DFT results

Rb2TeBr6 [I4/m]
functional: SevenNet-l3i5 (machine-learned potential)
cell volume per atom: 39 A^3/atom

TaCoIr2 [I-4m2]
functional: rMS-RPBEl
cell volume per atom: 14 A^3/atom

ordered Si0.5Sn0.5 [P63mc], ε_biax = -2% in the (0001) plane
functional: GGA-PBEsol
cell volume per atom: 26 A^3/atom

rock-salt strontium oxide, ε_biax = -0.8% in the (001) plane
functional: rigid-ion Morse (force field)
cell volume per atom: 17 A^3/atom
measured: unstrained SrO (Fm-3m): volume = 17.18 Å³/atom (diffraction)

AuPdCuSn [I-4m2]
functional: r2SCAN meta-GGA
cell volume per atom: 16 A^3/atom

GeIrF6 [R-3]
functional: r2SCAN meta-GGA
cell volume per atom: 13 A^3/atom

gold(I) iodide (AuI) [P-3m1]
functional: PET-MAD-S 1.6+D3(BJ) (machine-learned potential)
cell volume per atom: 31 A^3/atom
measured: AuI (P42/ncm): volume = 32.48 Å³/atom (diffraction)

LaCd2HgSi [I4mm]
functional: r2SCAN+SOC
cell volume per atom: 23 A^3/atom

LaCoNiB2 [I-4m2]
functional: GGA-PBEsol
cell volume per atom: 13 A^3/atom

Ga4Al2N4SbP [Cm]
functional: PET-OMat-S (machine-learned potential)
cell volume per atom: 15 A^3/atom

orthorhombic nickel germanide, ε_biax = +1.6% in the (010) plane
functional: AM05
cell volume per atom: 13 A^3/atom
measured: unstrained NiGe (Pnma): volume = 13.40 Å³/atom (diffraction)

In3GaAlP5 [R3m]
functional: GGA-PBEsol
cell volume per atom: 23 A^3/atom